First-principles data

Compound & Symmetry & System & measured & Theory & Remark & Result \\
\hline
Fe$_{2}$Co$_{3}$PtNi$_{2}$ & Cmmm, #65 & - & - & PET-OMat-S (machine-learned potential) & - & V/N 12 Å³ per atom \\
Pb$_{4}$N$_{2}$BrI & R$\bar{3}$m, #166 & - & - & WC & - & N(E) within ~0.2 eV of E$_{F}$ 0.145 states/eV per atom \\
Mn$_{3}$Cu$_{2}$IrSi$_{6}$ & C2/m, #12 & - & - & HSE & - & bulk elastic modulus 219 GPa \\
B2 cesium bromide & - & (110) biaxial strain, ε = -2.4% & unstrained CsBr (Pm-3m): band gap = 7.3 eV & DD-r2SCANH & - & computed band gap 7.2 eV \\
hexagonal B2Fe3U & No. 191 & +3% biaxial strain parallel to (0001) & unstrained B2Fe3U (P6/mmm): volume = 11.04 Å³/atom (diffraction) & SCAN+rVV10 & - & V/N 11 Å³ per atom \\
C5H5N3O & P-1 & at 6 GPa & C5H5N3O (P-1): a = 5.216, b = 5.723, c = 9.926 Å (295 K, high-resolution powder X-ray diffraction, on the paper's own axes) & r2SCAN+D3(BJ) & - & cell parameter a 4.751 angstrom; lattice parameter b 5.401 angstrom; c lattice constant 9.060 angstrom; crystallographic density D$_{x}$ 1.928 g cm⁻³; avg. NN distance r$_{NN}$ 1.143 angstrom; minimum distance from N to its nearest neighbors 1.010 angstrom \\
Pt4Fe4Ga & I4/mmm & - & - & r²SCAN & - & stiffness matrix element C13 159.0 GPa; stiffness matrix element C33 271.2 GPa; stiffness matrix element C44 80.92 GPa; maximum spin magnetic moment on a single atom 3.135 μB; Poisson's ratio from the Hill-averaged bulk and shear moduli 0.364; longitudinal wave velocity of the polycrystalline aggregate 4.420 km s⁻¹ \\
Ba4CoAu & C2/m & - & - & r²SCAN & doubtful: the average over energy may be far from the value at the Fermi level itself, and can even change the other way & N(E) within ~0.2 eV of E$_{F}$ 0.666 states/eV per atom \\
Y$_{3}$Sc$_{3}$RhPbSi & P$\bar{6}$, #174 & (0001) biaxial strain, ε = -3.6% & - & r²SCAN & - & cell parameter a 7.422 angstrom; c lattice constant 4.398 angstrom; crystallographic density D$_{x}$ 5.856 g cm⁻³; avg. NN distance r$_{NN}$ 2.916 angstrom; minimum distance from Sc to its nearest neighbors 2.810 angstrom; longest Sc–neighbour distance in the first coordination sphere 3.555 angstrom \\
HfTi$_{2}$Cr$_{2}$N$_{5}$ & R3m, #160 & R3m ordered phase, 10% dissimilar pairs & - & GGA-PBEsol & not the ground state & net magnetization 0.4 μB/atom \\
K$_{3}$Ag$_{3}$SbAs & R3m, #160 & at 3 GPa & - & HSE & - & relative volume variation -10.18 % \\
A15 Mo$_{3}$Pt & - & at 10 GPa & Mo3Pt (A15, Pm-3n) at ambient pressure: band gap = 0 eV (a metal, no gap) & HSE & - & computed band gap 0.0 eV \\
CrCu2ZnN & P4/mmm & - & - & SevenNet-0 (machine-learned potential) & - & V/N 12 Å³ per atom \\
Al$_{3}$In$_{3}$Sb$_{4}$As$_{2}$ & P3m1, #156 & - & - & PET-OMat-S (machine-learned potential) & - & V/N 31 Å³ per atom \\
CsPdC$_{2}$N$_{2}$Br & I4/mmm, #139 & at 2 GPa & - & HSE & - & cell parameter a 7.160 angstrom; c lattice constant 12.82 angstrom; crystallographic density D$_{x}$ 3.752 g cm⁻³; avg. NN distance r$_{NN}$ 1.907 angstrom; minimum distance from C to its nearest neighbors 1.154 angstrom; longest C–neighbour distance in the first coordination sphere 1.154 angstrom \\
ScAgAlSn & Pmmm, #47 & - & - & revTPSS & doubtful: it includes the strain energy of another functional's geometry & formation energy from the elements -0.4 eV/atom \\